A (101) slab of L10 VIr [No. 123] (d$_{slab}$ = 4.4 Å) was studied in r2SCAN, where its ⟨d$_{NN}$⟩ equals 2.503 Å, its vertical distance between the film's topmost and bottommost nuclei equals 2.339 Å and its minimum distance between any two atoms equals 2.503 Å.
Within PET-OMAD-S (machine-learned potential), YCu$_4$Zn$_2$ [No. 139] is found to have a formation energy from the elements of -0.2 eV per atom.
Within r2SCAN, Ba2Hf2ZrO8 [C2/m] is found to have a mean interatomic distance between hafnium and its 6 nearest neighbouring atoms of 2.106 Å and a mean interatomic distance between zirconium and its 6 nearest neighbouring atoms of 2.109 Å.
Within HSE06, Co$_7$Pd$_4$Ni$_5$ [No. 25] (remark: doubtful: the cell isn't fully relaxed) is found to have a density of electronic states g(E) within roughly 0.4 eV on either side of the Fermi level of 0.325 states/eV per atom, a spin polarisation near the Fermi level of -31.16 % and a maximum atom-resolved spin moment of 2.412 μ_B.
A substitutional Ge impurity at the Sb site (site 3 of 3) in ordered In$_{0.2}$Ga$_{0.8}$As$_{0.4}$Sb$_{0.6}$ [No. 160] (substitution level 1/9) was studied in PET-MAD-S 1.6 (machine-learned potential), where its ΔE$_{sub}$ equals 0.5 eV.
Si substituting for In in Sc4InC2S [P-6m2] (1 in 4) was studied in MACE-MPA-0 (machine-learned potential), where its ΔE$_{sub}$ equals 0.6 eV.
Within r²SCAN+D3(BJ), rhombohedral bismuth telluride [No. 166] is found to have a cell length a of 4.393 Å and a lattice constant c of 31.40 Å. As measured, it has a = 4.387, c = 30.498 Å (rhombohedral tetradymite, hexagonal setting, powder X-ray diffraction).
A substitutional Ni impurity at the Mn site in MnRh$_2$Al [No. 225] (substitution level 1/8) was studied in PBEsol, where its density of electronic states g(E) within roughly 0.4 eV on either side of the Fermi level equals 0.597 states/eV per atom, its spin polarisation near the Fermi level equals 58.40 %, its total spin moment m$_s$ of the cell equals 30.69 μ_B and its maximum atom-resolved spin moment equals 3.468 μ_B.